DFT results

[PBEsol] B2 CoFe [Pm-3m]: density of states within about 0.2 eV of the Fermi energy = 0.792 states/eV per atom, mean magnitude of the group velocity on the Fermi surface = 3.340 10⁵ m/s, DOS spin polarization near EF = -63.47 %, maximum atom-resolved spin moment = 2.725 μ_B, ΔE relative to P21/m = -46.04 meV atom⁻¹; vs experimental value: ordered moment = 2.8 μB (for Fe, ordered alloy, approximate, neutron diffraction and magnetization)
[PBE] alpha-quartz silicon dioxide [P3221, #154]: calculated smallest valence-to-conduction band gap at the same k-point = 6.001 eV; vs experimental value: SiO2 (P42/mnm): optical gap = 8.75 eV (single crystal, 290 K, optical absorption threshold)
[r²SCAN+rVV10] PtPd3GeSi3 [Pm, #6]: heat of formation = -0.53 eV atom⁻¹
[revPBE] rutile HfO2 [P42/mnm] (remark: doubtful: it includes the strain energy of another functional's geometry): energy difference ΔE with respect to the fluorite structure = -77.59 meV atom⁻¹
[r2SCAN] YInAlN3 [Imm2, #44], 16 GPa: largest N–ligand distance in the first coordination shell = 2.367 angstrom, ΔV/V0 = -6.997 %
[rigid-ion Morse (force field)] ordered Ge0.5Si0.5O2 [Cmmm, #65]: Hill shear modulus = 150.4 GPa, E_VRH = 385.7 GPa
[modified Tersoff (force field)] diamond cubic elemental silicon [Fd-3m, #227]: Vickers hardness (empirical model) = 10.41 GPa, polycrystalline P-wave velocity = 9.097 km/s, S-wave velocity of the polycrystalline material = 5.444 km/s, Debye temperature derived from elastic moduli = 660.1 K; vs experimental value: Knoop hardness = 1150 kgf/mm² (diamond, 300 K), longitudinal speed of sound = 9.2 km/s, transverse speed of sound = 5.3 km/s (cubic), Debye temperature = 645 K (compiled low-temperature limit)
[HSE06@PBE] ordered In0.2Al0.8P0.5Sb0.5 [Cm, #8], uniaxially strained by +3% along [010]: calculated energy gap = 1.23 eV
[HSEsol] Sc2O2Se [I4/mmm, #139], 9 GPa: calculated smallest valence-to-conduction band gap at the same k-point = 3.208 eV
[PBEsol] cubic diamond (carbon): Hill shear modulus = 527.5 GPa, E_VRH = 1139 GPa, C11 = 1071 GPa, C12 = 141.1 GPa, C44 = 573.8 GPa; vs experimental value: shear modulus = 535 GPa (diamond, isotropic average), Young's modulus = 1100 GPa (diamond), C11 = 1076 GPa (diamond, single crystal, 293 K, ultrasonic), C12 = 124 GPa (single crystal, 300 K), C44 = 576 GPa (diamond, single crystal, 298 K, adiabatic)
[HSE06] ordered In0.5Ga0.5Sb [P3m1, #156], under biaxial strain of -3.6% in the (10-10) plane (remark: doubtful: the step to a band edge, which was taken from another method's bands, may not hold here): calculated energy gap = 0.00 eV; vs experimental value: unstrained In0.5Ga0.5Sb (alloy, F-43m): band gap = 0.34 eV
[GW (G0W0 from PBE)] hafnium disulphide [P63mc, #186]: calculated energy gap = 1.91 eV; vs experimental value: HfS2 (P-3m1): band gap = 1.96 eV (n-type)
[AM05] wurtzite aluminium arsenide [P63mc, #186], under biaxial strain of -1% in the (10-10) plane (remark: without LO-TO splitting): maximum zone-center phonon frequency (no LO-TO splitting) = 365 1/cm; vs experimental value: unstrained AlAs (zinc blende, F-43m): highest zone-centre phonon = 363 cm⁻¹ (Raman)
[MS2] wurtzite GaAs [P63mc], -3% biaxial strain in the (0001) plane: E(ε) − E(0) = 23.78 meV atom⁻¹, avg. in-plane stress (+ = tension) = -5.787 GPa
[PBE+D3(BJ)] ordered InSe0.75S0.25 [P-6m2, #187]: calculated smallest valence-to-conduction band gap at the same k-point = 0.331 eV
[HSE06@PBE] aluminum orthophosphate [I-4, #82], -2.25% equibiaxial strain in (001), other strain components zero: calculated energy gap = 7.83 eV; vs experimental value: unstrained AlPO4 (phase not stated): optical gap = 8.1 eV
[PBEsol] Mg2Pt [P6222, #180], cell parameters taken from Mg2Ni: density of states within about 0.4 eV of the Fermi energy = 0.350 states/eV per atom
[LDA] titanium(IV) selenide, two-dimensional (2D) nanosheet: density of states within about 0.2 eV of the Fermi energy = 0.294 states/eV per atom, average in-plane Young's modulus of the sheet = 66.82 N/m
[PBE] Co2HfSi2 [I4/mmm, #139], under biaxial strain of -1.5% in the (001) plane: density of states within about 0.2 eV of the Fermi energy = 0.460 states/eV per atom, E(ε) − E(0) = 6.885 meV atom⁻¹, avg. in-plane stress (+ = tension) = -5.583 GPa
[LDA] ordered GeS0.5Se0.5 [Pm, #6], under biaxial strain of +3% in the (001) plane: E(ε) − E(0) = 11.58 meV atom⁻¹, avg. in-plane stress (+ = tension) = 2.786 GPa
[r2SCAN] ordered Hf2.5Ti0.5CN2 [P-3m1, #164]: calculated energy gap = 0.00 eV
[LDA] wurtzite gallium(III) phosphide: calculated smallest valence-to-conduction band gap at the same k-point = 1.262 eV; vs experimental value: GaP (P63mc): band gap = 2.19 eV (nanostructure, film, 10 K, photoluminescence excitation)
[PBEsol] Li2Ni3Ga [R-3m, #166], under biaxial strain of +2% in the (10-10) plane: volume = 13.0 Å^3/atom
[PBEsol] ceria (cerium(IV) oxide), under biaxial strain of +1.5% in the (111) plane: E(ε) − E(0) = 4.079 meV atom⁻¹, avg. in-plane stress (+ = tension) = 3.515 GPa